Calculated properties

Calculations on GaCsO2 (#61) with HSE06 yield a calculated energy gap of 5.0 eV.
With DD-r²SCANH with spin-orbit coupling, we obtain for KBaNbO4 (Cmc21) a calculated energy gap of 4.4 eV.
In experiments on Ag2Se (P212121), the band gap is 0.2 eV (polycrystal). With HSE06, we obtain for Ag2Se (silver selenide) (#194) a calculated energy gap of 0.0 eV.
Calculations on CaCO3 (calcium carbonate) (#11) with HSE06 yield a calculated energy gap of 6.3 eV.
Calculations on Ac2ZnO4 (I4/mmm) with HSE06 yield a calculated energy gap of 2.4 eV.
Calculations on Ge2S3 (#162) with HSE06 yield a calculated energy gap of 2.6 eV.
With r²SCAN+rVV10, we obtain for SnLiSb2 (#123) a calculated energy gap of 0.0 eV.
With HSE06, we obtain for BiLi3SeBr4 (#160) a calculated energy gap of 1.9 eV.